{"compound": "Al3 As1 N2", "space_group": "Cmc21, No. 36", "method": "DFT-PBE", "atomic volume [Å3/atom]": 13.8}
{"compound": "Al4 Co2 Pt1 Ti1", "space_group": "Amm2, No. 38", "method": "SevenNet-0 (machine-learned potential)", "remark": "doubtful: it relaxed to a cell whose proportions differ from the given one's by over 8%", "atomic volume [Å3/atom]": 13.6}
{"compound": "La4 Sr3", "space_group": "Cm, No. 8", "method": "WC", "atomic volume [Å3/atom]": 40.0}
{"compound": "Si2GeC", "space_group": "P3m1", "method": "DFT-PBEsol", "atomic volume [Å3/atom]": 15.3}
{"compound": "Nb1 P4 Ta3", "space_group": "C2, No. 5", "method": "DFT-PBE", "atomic volume [Å3/atom]": 15.9}
{"compound": "Hf1 N4 Nb3", "space_group": "Imm2, No. 44", "method": "PET-OMat-S (machine-learned potential)", "atomic volume [Å3/atom]": 11.1}
{"compound": "theta-Al2Cu", "space_group": "I4/mcm", "method": "PET-OMat-S (machine-learned potential)", "atomic volume [Å3/atom]": 14.9, "measured": "volume 14.96 Å³/atom (diffraction)"}
{"compound": "Cd1 O6 Sn5", "space_group": "Pmm2, No. 25", "method": "r2SCAN+D3(BJ)", "atomic volume [Å3/atom]": 16.8}